Computed values

ordered Mg$_{0.5}$Cd$_{0.5}$Cl$_{2}$ (R-3m, rhombohedral) by r²SCAN → electron effective mass 0.56 m₀
BBaH$_{5}$ (R3m, rhombohedral) by r²SCAN → mean atomic volume 12.2 A^3/atom
B$_{4}$F$_{16}$Li$_{3}$Na (P2/m, monoclinic) by r²SCAN → mean atomic volume 10.7 A^3/atom
SrGaSiH (P3m1), temperature: 600, doping: 20 by r²SCAN → conductivity effective mass at an electron concentration of 10²⁰ cm⁻³ and 600 K 0.31 m₀, n-type N$_{v}$*K* at 600 K and a carrier density of 10²⁰ cm⁻³ 5.7, best-axis power factor S²σ at optimal electron doping at 600 K for a relaxation time of 10 fs 48.3 μW/(cm K²), hole conductivity effective mass m*$_{c}$ (p = 10²⁰ cm⁻³, T = 600 K) 0.58 m₀, complexity factor (p-type, 10²⁰ carriers/cm³, 600 K) 1.5, doping-optimized p-type power factor along the most favorable axis at 600 K for a 10 fs scattering time 25.9 μW/(cm K²)
BeNO$_{2}$P (Cc, monoclinic) by HSE06 → calculated bandgap energy 7.96 eV
AuCsSe$_{2}$ (C2/c, monoclinic) by r²SCAN+rVV10 → net magnetic moment μ 0.00 μ_B/atom
sodium bismuth sulfide (I4$_{1}$/amd, tetragonal) by r²SCAN+rVV10, averaged at 300 K → mean hole effective mass m$_{h}$* 0.16 m₀
LiMoNbO$_{6}$ (R3, rhombohedral) by r²SCAN → maximum electromechanical coupling coefficient k_t² 51.2 %, maximum longitudinal piezoelectric strain coefficient 147.7 pC/N, piezoelectric coefficient e$_{33}$ along the direction of its maximum 5.53 C/m², highest e$_{31}$,f of a substrate-clamped film 8.37 C/m², g$_{33}$,max 122.9 mV m/N, maximum energy harvesting figure of merit e$_{31}$,f²/ε 94.3 GPa
Br$_{2}$HgO$_{2}$Pb$_{2}$ (C2/m, monoclinic) by rev-vdW-DF2 → calculated bandgap energy 2.05 eV
calcium metaniobate (Aea2, orthorhombic) by r²SCAN+rVV10 → mean atomic volume 12.3 A^3/atom; vs experiment: CaNb2O6 (Pbcn): volume 12.41 Å³/atom (diffraction)
KTl2F3 (I4/mmm) by HSE06 → calculated lowest direct bandgap 3.84 eV
ilmenite silver antimonate (R-3, rhombohedral) by r²SCAN → volumetric mass density 6.67 g/cc, decomposition energy ΔE$_{d}$ (compound minus competing phases) 19 meV per atom, energy of cohesion 3.92 eV atom⁻¹
Sr3Cu2Be2As4 (P-3m1) by r²SCAN → formation enthalpy -0.82 eV atom⁻¹
BaF$_{6}$Po (R-3, rhombohedral) by r²SCAN → net magnetic moment μ 0.00 μ_B/atom
HgRhSr$_{2}$ (Fm-3m, cubic), wavelength: 633, thickness: 10 by PBEsol, from the optical spectrum → ω$_{p}$,intra 5.16 eV
Cu$_{3}$PdTaTe$_{4}$ (P-43m, cubic) by r²SCAN → formation enthalpy -0.19 eV atom⁻¹
BiLiNb$_{2}$O$_{7}$ (Aem2, orthorhombic) by HSE06 → calculated bandgap energy 3.78 eV
CeIKO$_{6}$ (P312, trigonal) by r²SCAN+rVV10 → formation enthalpy -1.72 eV atom⁻¹
Ac$_{2}$BaSeTe$_{2}$ (Immm, orthorhombic) by r²SCAN+rVV10 → width of the transparency window above the lowest plasmon 1.30 eV, hyperbolic bandwidth 0.00 eV, C*$_{ab}$ 17, CIELAB lightness 33, redness (a*) 7, b* value -15
BrScSe (Pmmn, orthorhombic) by r²SCAN+rVV10 → formation enthalpy -1.96 eV atom⁻¹
LiRhH3 (Pm-3m) by GGA-PBEsol → net magnetic moment μ 0.00 μ_B/atom
cubic ZnIn2S4 (Fd-3m) by r²SCAN+rVV10 (remark: without LO-TO splitting) → maximum zone-center phonon frequency (no LO-TO splitting) 363 1/cm
PbSb2O6 (P-31m) by a calculation of effective masses (r²SCAN on HSE06's structure, without spin-orbit coupling) → mean hole effective mass m$_{h}$* 0.73 m₀, electron DOS mass 0.42 m₀, m*$_{e}$ along the lightest axis 0.38 m₀, maximum directional electron effective mass 0.58 m₀, CB to CB+1 separation ΔE at the CBM k-point 2.88 eV, density of states effective mass of holes m$_{dh}$ 1.16 m₀
AgGaNi$_{3}$Pt$_{2}$Te$_{2}$ (I4mm, tetragonal) by r²SCAN → volumetric mass density 10.42 g/cc, energy of cohesion 4.18 eV atom⁻¹, Fermi-level density of states 0.463 per eV per atom
NbO$_{6}$VZn (Cm, monoclinic) by r²SCAN+rVV10 → net magnetic moment μ 0.00 μ_B/atom
Hg$_{3}$IO (C2/m, monoclinic) by r²SCAN+rVV10 → volumetric mass density 8.74 g/cc, energy of cohesion 1.48 eV atom⁻¹
h-yttrium indium oxide by HSE06 → calculated lowest direct bandgap 3.87 eV
CaMgN$_{4}$Zr$_{2}$ (R-3m, rhombohedral) by r²SCAN → mean atomic volume 12.4 A^3/atom
magnesium germanium nitride (I-42d, tetragonal) by r²SCAN → electronic part of the relative permittivity at the r²SCAN level 4.71
CuKO (I4/mmm, tetragonal) by an independent-particle absorption spectrum (r²SCAN, shifted to HSE06's gap) → high-frequency dielectric constant ε$_{∞}$ in the independent-particle approximation 3.52, reciprocal dispersive power 11.8, spread in the absorption edge across light polarizations 0.62 eV, calculated absorption onset offset E$_{onset}$ − E$_{g}$ 0.20 eV
LiNaO$_{2}$Zn (C2/m, monoclinic) by r²SCAN → formation enthalpy -1.70 eV atom⁻¹
ordered Sb$_{2}$Te$_{1.5}$Se$_{1.5}$ (Cm, monoclinic) by r²SCAN with spin-orbit coupling → valley splitting Δ$_{v}$ of the valence band edge at the r²SCAN level 0.000 meV